Simulation summary

[PBE] TaV2MoO6 in R3, uniaxial [0001] strain of +1%: total magnetic moment per atom = 0.31 μ_B/atom
[PBE+D3(BJ)] ordered MoSe1.25Te0.75 in Pm: a-axis lattice constant = 5.808 Å, unit-cell edge length b = 3.360 Å, c-axis length = 13.23 Å, theoretical density = 7.472 g/cm3, average nearest-neighbor distance = 2.574 Å, angle between the a and c axes of the conventional cell = 90.80 deg
[SCAN] ZrTiSiGe in Pm (remark: doubtful: it includes the strain energy of another functional's geometry): ΔHf = -0.79 eV atom⁻¹
[GFN1-xTB (tight binding)] 8H-carborundum, under biaxial strain of +3% in the (0001) plane, other dimensions fixed: energy relative to the unstrained structure = 31.08 meV/atom, ⟨σ∥⟩ (tension positive) = 13.78 GPa
[PBEsol] Hg3S2Se in P3m1: average volume per atom = 26.7 A^3/atom
[PBEsol] Fe5Co4Ni in P4/mmm, biaxially strained by -1% in the (001) plane: a-axis lattice constant = 2.791 Å, c-axis length = 14.03 Å, theoretical density = 8.718 g/cm3, average nearest-neighbor distance = 2.418 Å, distance from cobalt to the closest atom in its first coordination shell = 2.410 Å, longest center-to-vertex distance in the Co coordination polyhedron = 2.810 Å
[Tersoff (force field)] Ge3Si11 in Imm2, uniaxial [100] strain of -1.5%: energy relative to the unstrained structure = 2.048 meV/atom, σ (uniaxial, tension positive) = -2.107 GPa
[PBEsol] FeSO4 in Pnma, +1% uniaxial strain along [001]: average volume per atom = 11.7 A^3/atom; vs experiment: unstrained FeSO4 (Pnma): volume = 11.81 Å³/atom (293 K, diffraction)